{"formula": "WMoN2", "sg": "P63/mmc", "case": "-0.8% biaxial strain in the (0001) plane", "xc": "DFT (PBEsol)", "volume [Å3/atom]": 9.8}
{"formula": "ZnO", "sg": "P4/nmm", "xc": "DFT-LDA", "remark": "doubtful: it relaxed to a cell whose proportions differ from the given one's by over 8%", "volume [Å3/atom]": 10.4, "measured": "ZnO (P63mc): volume 11.90 Å³/atom (298 K, diffraction)"}
{"formula": "Sn3C", "sg": "P3m1", "xc": "DFT (PBE)", "volume [Å3/atom]": 24.3}
{"formula": "In3GaN4", "sg": "P-43m", "xc": "r²SCAN+rVV10", "volume [Å3/atom]": 14.4}